Simulation summary

Formula; Space group; Case; Method; Remark; Result; measured
Sc₃MoN₄(010) surface; No. 13; 12.4 Å thick; HSE; -; electron affinity χ 1.73 eV; -
TaNb6Ru7; C2/m; (100) surface, 9.2 Å film; r²SCAN; -; calculated band-gap energy 0.00 eV; -
BaAg₂SiS₂Te₂; No. 5; -; r²SCAN; -; V/N 27.7 Å³ per atom; -
CoCrP₂; No. 11; Fe replacing Co, doped with 25% iron; r²SCAN; -; density of states within about 0.4 eV of the Fermi energy 0.686 states/eV per atom; -
Sr₃Mg₂Au₃Sn(010) surface; No. 38; 20.2 Å thick; HSE; -; electron work function 2.83 eV; -
Cd6S4SeTe; R3; neutral S vacancy (site 1 of 2), 24-atom cell, from the pure elements; HSE; doubtful: it includes the strain energy of another functional's geometry; defect formation enthalpy ΔHf 2.79 eV; -
Rb₂PtTe₂; No. 12; Li replacing Pt, 1/7 substitution; r2SCAN+rVV10; doubtful; total spin moment ms of the cell 1 Bohr magnetons; -
RuAgCu₂; -; (11-20) film, ≈8 Å thick, Ag → Rh substitution at the outermost Ag sites; GGA-PBEsol; -; "average nearest-neighbor distance ⟨dNN⟩ 2.452 Å; vertical distance between the top and bottom atoms 6.832 Å; distance from a substituent to the closest unsubstituted atom of the slab 2.412 Å"; -
In5P4Sb; Cm; neutral Sb-on-In antisite (site 4 of 5), 30-atom cell; PBE0+SOC; -; "calculated widest band gap in the vicinity of the Fermi level 1.043 eV; calculated occupied-unoccupied gap 1.043 eV"; -
Ti₆C₂NO₃; No. 12; neutral vacant O site (site 2 of 2), calculated in a cell of 36 atoms; r²SCAN; -; density of states within about 0.4 eV of the Fermi energy 0.423 states/eV per atom; -
CaLa₂Te₃; No. 164; -; PET-OMAD-S (machine-learned potential); -; "G_Hill 16.33 GPa; aggregate Young's modulus Y (VRH) 43.99 GPa; c11 66.77 GPa; c12 28.87 GPa; c13 46.09 GPa; c33 59.59 GPa"; -
Sc₂SbSe(100) surface; No. 62; 10.2 Å thick; GGA-PBEsol; -; surface energy γ 1.31 J/m²; -
RbKPdBr₄; No. 47; neutral K-on-Rb antisite defect, calculated in a cell of 28 atoms; HSE; doubtful; calculated widest band gap in the vicinity of the Fermi level 2.637 eV; -
In₂SnS₅; No. 1; -; HSE; -; "lattice parameter a 6.389 Å; lattice parameter b 6.548 Å; cell length c 6.865 Å"; -
orthorhombic PdS₂; -; sheet, 2 layers thick; r²SCAN; -; electron affinity χ 4.47 eV; -
WMo₃S₇Te; No. 6; neutral vacant S site (site 7 of 7), calculated in a cell of 24 atoms; LDA; -; calculated occupied-unoccupied gap 0.000 eV; -
Bi₂Sb₆Te₉S₃; No. 6; -; MS0; doubtful: it includes the strain energy of another functional's geometry; E_form -0.10 eV per atom; -
gamma-Ti3O5; C2/c; Al substituting for O (site 1 of 3), 1 in 20; MVS; doubtful: the average over energy may be far from the value at the Fermi level itself, and can even change the other way; density of states within about 0.4 eV of the Fermi energy 0.517 states/eV per atom; -
rhombohedral WS₂; -; sheet, 2 layers thick; LDA; doubtful; ionisation energy 5.58 eV; WS2 (R3m): ionisation energy = 5.74 eV (film, 1 layer)
Ca8As5S; I-4; Sb substituting for As (site 2 of 2), 1 in 10; r²SCAN; -; density of states within about 0.4 eV of the Fermi energy 0.441 states/eV per atom; -
TaMo2; P4/mmm; -; EAM (force field); without LO-TO splitting; highest optical phonon frequency at Γ 219 1/cm; -
Sc₂S₃; No. 70; -; B1WC; -; "calculated widest band gap in the vicinity of the Fermi level 1.980 eV; calculated occupied-unoccupied gap 1.980 eV"; band gap = 2.8 eV
Mo; No. 223; -; GGA-PBEsol; -; V/N 15.6 Å³ per atom; Mo (Im-3m): volume = 15.58 Å³/atom (diffraction)
NbCo₂Ni(0001) surface; No. 166; 12.3 Å thick; GGA-PBEsol; -; "density of states within about 0.2 eV of the Fermi energy 0.906 states/eV per atom; spin polarisation in the vicinity of the Fermi level -51.58 %; maximum atom-resolved spin moment 0.845 Bohr magnetons"; -